Task: estimate the r2SCAN+U result for Ti2IrO6 [P21/c].
Answer: volume 10.4 Å³ per atom

Task: estimate the r²SCAN result for rhombohedral YMg3N3 [R3m].
Answer: volume 13.2 Å³ per atom

Q: What does r²SCAN give for hexagonal NiIrSn [P6_3/mmc]?
A: The volume is 14.7 Å³ per atom.

Q: What does r²SCAN give for Heusler Co2FeGe [Fm-3m]?
A: The volume is 11.6 Å³ per atom.

Q: What does r2SCAN+rVV10 give for MgZn2Be2Te5 [P-3m1]?
A: The volume is 25.7 Å³ per atom.

Task: estimate the r2SCAN+rVV10 result for Si2Se3 [P-1].
Answer: volume 28.9 Å³ per atom

Task: estimate the GGA-PBEsol result for orthorhombic ZrTi2Rh [Cmcm].
Answer: volume 17.4 Å³ per atom

Q: What does r²SCAN give for cubic Cs4Au3Sn [I-43m]?
A: The volume is 48.0 Å³ per atom.

Task: estimate the r²SCAN result for ZnPt3O4 [Cmmm].
Answer: volume 12.6 Å³ per atom

Q: What does r²SCAN give for Nb5N4 [I4/m]?
A: The volume is 11.6 Å³ per atom.

Task: estimate the r2SCAN+rVV10 result for rhombohedral HoOBr [R-3m].
Answer: volume 20.3 Å³ per atom

Task: estimate the r²SCAN result for cubic NaF [F-43m].
Answer: volume 16.2 Å³ per atom
Experiment gives NaF (Fm-3m) a volume of 12.44 Å³/atom (303 K, diffraction).

Q: What does r²SCAN give for monoclinic CaNF [C2/m]?
A: The volume is 13.2 Å³ per atom.

Task: estimate the r2SCAN+rVV10 result for ScGaSb2 [Pmn21].
Answer: volume 26.9 Å³ per atom

Q: What does r²SCAN give for trigonal RbSr2AsI2 [P-3m1]?
A: The volume is 39.8 Å³ per atom.

Q: What does r²SCAN give for orthorhombic Lu3Be2Si3 [Cmcm]?
A: The volume is 17.2 Å³ per atom.

Task: estimate the r2SCAN+rVV10 result for monoclinic Ti3Te7 [P2_1/m].
Answer: volume 27.8 Å³ per atom

Q: What does r²SCAN give for Co3Zn [Fm-3m]?
A: The volume is 11.3 Å³ per atom.

Task: estimate the r²SCAN result for orthorhombic HfCu2 [Cmme] (without spin polarization).
Answer: volume 14.9 Å³ per atom

Q: What does r²SCAN give for hexagonal NaCaSb [P-62m]?
A: The volume is 28.9 Å³ per atom.

Q: What does r2SCAN+rVV10 give for triclinic Au4MoTe4 [P-1]?
A: The volume is 24.5 Å³ per atom.

Q: What does r²SCAN give for rhombohedral Si6B7P7H36 [R3m]?
A: The volume is 16.0 Å³ per atom.

Task: estimate the r2SCAN+rVV10 result for Zn3O2S [P3].
Answer: volume 14.0 Å³ per atom

Task: estimate the r2SCAN+U result for triclinic MnAuF3 [P1].
Answer: volume 13.7 Å³ per atom